First-principles data

crystal, symmetry, case, theory, remark, result, experimental value
cubic SrNbO₃, -, -, PBE, -, volume 13.4 Å³ per atom, SrNbO3 (Pnma): volume = 13.07 Å³/atom (diffraction)
AgBiCl4, -, "sheet, +4% uniaxial strain along a shortest lattice vector", PBE, -, ionization energy 6.64 eV, -
HfPtS₂Se₂, P2/m, strained +3.38% in shear between [001] and [010], PBE, -, calculated band gap 0.39 eV, -
LaNi₂Ge₂, I4/mmm, -, PBE, -, formation energy -0.65 eV per atom, -
Sn₃N₄, I-43d, -, PBE, without LO-TO splitting, highest zone-center phonon 680 cm⁻¹, -
SnGeSiO₆, P2, -, MACE-MPA-0 (machine-learned potential), -, volume 17.6 Å³ per atom, -
CuPt-ordered Ga₂PAs, R3m, -, SevenNet-l3i5 (machine-learned potential), -, volume 22.1 Å³ per atom, -
TaNb2Mo3Co7, R3m, -, SevenNet-l3i5 (machine-learned potential), -, shear modulus (Hill average) 73.91 GPa; Young's modulus (Hill average) 200.9 GPa; elastic constant C11 341.4 GPa; elastic constant C12 179.6 GPa; elastic constant C13 178.5 GPa; elastic constant C33 384.8 GPa, -
PbCaHf₂O₆, P4/mmm, -, MACE-MPA-0 (machine-learned potential), -, volume 14.1 Å³ per atom, -
AgTaN₂, R-3m, -, PET-OMAD-S (machine-learned potential), -, volume 12.2 Å³ per atom, -
BePbAs₂, R3m, -, PET-MAD-S 1.6 (machine-learned potential), -, lowest optical phonon at the zone centre (negative if imaginary) 49.36 cm⁻¹, -
ScAlNb₂O₈, C222, -, PBEsol, doubtful, electron effective mass 0.48 electron masses, -
2H-SiC, P63mc, started as wurtzite, r2SCAN, -, formation energy -0.36 eV per atom, SiC (phase not stated): formation enthalpy = -15 kcal/mol (298 K)
ZnTiI₆, R-3, -, PBEsol, -, density 5.644 g/cm³; mean distance to the nearest neighbour 2.738 Å; lattice constant a 6.898 Å; lattice constant c 18.73 Å; mean distance from the I site to its 2 nearest neighbours 2.772 Å, -
Ca4Cu2PbBi, R-3m, -, PET-OMAD-S (machine-learned potential), -, bulk modulus 40 GPa, -
Hf₃Nb₃Al₂C₄, P3m1, 8 GPa, r2SCAN, -, density of states within about 0.4 eV of the Fermi level 0.294 states/eV per atom, -